Simulation summary

Compound	Symmetry	System	Theory	Remark	Result	experiment
triclinic Sn$_3$GeRuP$_4$	P1, #1	-	HSE06 hybrid DFT	-	calculated band gap 1.4 eV	-
rhombohedral VTi$_3$C$_3$N(11$\bar{2}$0) slab	R3m, #160	7.5-Å-thick slab	PET-OMAD-S (machine-learned potential)	-	specific surface energy 3.6 J m-2	-
tetragonal europium hydride bromide	P4/nmm, #129	S-on-Br substitution (S$_\text{Br}$), site fraction 1/8	r2SCAN meta-GGA	-	net spin magnetization integrated over the cell 55 μB; maximum spin magnetic moment on a single atom 6.766 μB	-
tetragonal Pb$_4$CdS$_5$(110) slab	I4, #79	19.4-Å-thick slab	r2SCAN meta-GGA	-	ionization potential (IP) 4.6 eV	-
tetragonal ordered W$_{1.5}$Mo$_{0.5}$Cr(101) slab	P4/mmm, #123	11.6-Å-thick slab	BLYP	-	density of states within about 0.2 eV of the Fermi energy 0.939 states/eV per atom	-
strontium dithionate	-	Cl-on-S substitution (Cl$_\text{S}$) in a sheet, 12.5% Cl-doped	HSE06 hybrid DFT	doubtful	ionization potential (IP) 7.0 eV	-
triclinic La$_6$Ge$_2$AsTe$_3$	P$\bar{1}$, #2	neutral La monovacancy (V$_\text{La}$) (next to 1 As, 2 Ge and 3 Te), 36 atoms per supercell	r2SCAN+D3(BJ)-ATM	-	density of states within about 0.4 eV of the Fermi energy 0.271 states/eV per atom	-
orthorhombic Sr$_2$Au$_2$Sb	Immm, #71	Bi-on-Sb substitution (Bi$_\text{Sb}$), 25% Bi-doped	HISS	-	density of states within about 0.4 eV of the Fermi energy 0.398 states/eV per atom	-
γ-gallium selenide	R3m, #160	-	HSEsol	-	calculated widest DOS gap near the Fermi level E$_F$ 1.732 eV; calculated energy separation between the highest filled and lowest empty states 1.732 eV	band gap = 2.0 eV
tetragonal UPS(100) slab	P4/nmm, #129	7.4-Å-thick slab	LDA+SOC	doubtful: it includes the strain energy of another functional's geometry	specific surface energy 1.5 J m-2	-
YMnPdSi$_2$	-	(100)-oriented slab, ca. 8 Å thick, outermost manganese exchanged for iron	r2SCAN meta-GGA	-	magnetic moment per atom 0.6 Bohr magnetons per atom	-
BeGeN2	Pna21	(100) surface, 12.9 Å film	HSE06 hybrid DFT	-	calculated band gap 2.7 eV	bulk BeGeN2 (Pmc21): band gap = 4.9 eV (powder, diffuse reflectance)
monoclinic W$_2$Mo$_7$Pt$_3$	Pm, #6	Ta-on-W substitution (Ta$_\text{W}$) (site 2 of 2), site fraction 1/4	r2SCAN meta-GGA	-	density of states within about 0.4 eV of the Fermi energy 0.811 states/eV per atom	-
Mg3CdZn2O6	C222	neutral Zn vacancy, 48-atom cell	TASK	-	net spin magnetization integrated over the cell 1.999 μB; maximum spin magnetic moment on a single atom 0.415 μB	-
rhombohedral Sc$_3$Pt$_4$In(10$\bar{1}$0) slab	R$\bar{3}$m, #166	5.3-Å-thick slab	HSE06 hybrid DFT	-	density of states within about 0.2 eV of the Fermi energy 0.390 states/eV per atom	-
orthorhombic Ir$_3$Rh$_3$TiAl	Fmmm, #69	-	LAK	-	density of states within about 0.4 eV of the Fermi energy 0.742 states/eV per atom	-